DFT results

According to DFT (LDA), Na2AuSn [F-43m] has a theoretical electronic band gap of 0.0 eV. At the DFT-PBE level, rock salt CTi [Fm-3m] ((001) biaxial strain, ε = -1.2%) shows a theoretical electronic band gap of 0.0 eV. At the GW (G₀W₀@PBE) level, wurtzite ZnO [P63mc] (at 5 GPa) shows a theoretical electronic band gap of 1.9 eV. Experimentally, ZnO (wurtzite, P63mc) at ambient pressure has a band gap of 3.2 eV. At the DFT (LDA) level, tetragonal InN2Sc [P-4m2] ((001) biaxial strain, ε = +1%) shows a theoretical electronic band gap of 1.4 eV. According to DFT-r2SCAN, cubic TeZn has a theoretical electronic band gap of 1.9 eV. When it is measured, the band gap is 2.26 eV (bulk). According to GW (G₀W₀@PBE), stishovite (O2Si) (at 5 GPa) has a theoretical electronic band gap of 8.2 eV. Measurements on O2Si (P42/mnm) at ambient pressure find an optical gap of 8.75 eV (single crystal, 290 K, optical absorption threshold). At the DFT-PBEsol level, Cr3Si [Pm-3n] shows a theoretical electronic band gap of 0.0 eV. As measured, it has a band gap of 0 eV (A15, metallic, no gap). According to DFT-PBEsol, zinc blende SZn (uniaxially strained by +0.5% along [111]) has a theoretical electronic band gap of 2.1 eV. When unstrained SZn (zincblende, F-43m) is measured, the band gap is 3.54 eV (300 K, direct). At the DFT-PBEsol level, β-CSi (-2.4% [110] uniaxial strain, lateral dimensions fixed) shows a theoretical electronic band gap of 1.0 eV. Measurements on unstrained CSi (3C, F-43m) find a band gap of 2.36 eV (300 K). At the DFT-PBEsol level, B2AsSb [P-4m2] (at 4 GPa) shows a theoretical electronic band gap of 0.7 eV. At the vdW-DF level, WN [P63/mmc] shows a theoretical electronic band gap of 0.0 eV. At the DFT-r2SCAN level, delafossite YCuO2 [R-3m] shows a theoretical electronic band gap of 3.0 eV. Experiment gives YCuO2 (phase not stated) an optical gap of 3.5 eV. According to HSE06@PBE, trigonal AlInN2 [P3m1] has a theoretical electronic band gap of 2.0 eV. In the lab, Al0.5In0.5N (alloy, wurtzite, P63mc) shows an optical gap of 2.56 eV (film, sputtered on sapphire, degenerate n-type 10^20-10^21 cm-3, Burstein-Moss shifted). According to PBE0, cubic CdS [F-43m] (at 0.5 GPa) has a theoretical electronic band gap of 2.9 eV. When CdS (sphalerite, F-43m) at ambient pressure is measured, the band gap is 2.42 eV (298 K). According to DFT-PBE, alpha-W has a theoretical electronic band gap of 0.0 eV. In the lab, W (Im-3m) shows a band gap of 0 eV (a metal, no gap). According to GW (G₀W₀@PBE), rock salt ClNa has a theoretical electronic band gap of 8.1 eV. As measured, it has an optical gap of 7.9 eV (lowest absorption peak). At the DFT (LDA) level, orthorhombic CaN2SrZn [Cmcm] shows a theoretical electronic band gap of 0.9 eV. According to DFT (LDA), scheelite-type BaO4W [I41/a] has a theoretical electronic band gap of 4.8 eV. At the WC level, zinc-blende GaAs [F-43m] shows a theoretical electronic band gap of 0.3 eV. In experiments on it, the band gap is 1.43 eV (sphalerite, at Γ). At the DFT-PBEsol level, fluorite-type SrCl2 [Fm-3m] shows a theoretical electronic band gap of 5.3 eV. As measured, it has a band gap of 7.5 eV. According to GW (G₀W₀@PBE), T2-Al2C2Mg has a theoretical electronic band gap of 2.4 eV. At the DFT-PBEsol level, tetragonal As2BGa [P-4m2] shows a theoretical electronic band gap of 0.3 eV. At the DFT (LDA) level, HgBr2 [R-3m] shows a theoretical electronic band gap of 1.4 eV. In experiments on HgBr2 (Cmc21), the band gap is 3.5 eV. At the SCAN level, cubic Al4Ni3Pt [Im-3m] shows a theoretical electronic band gap of 0.0 eV.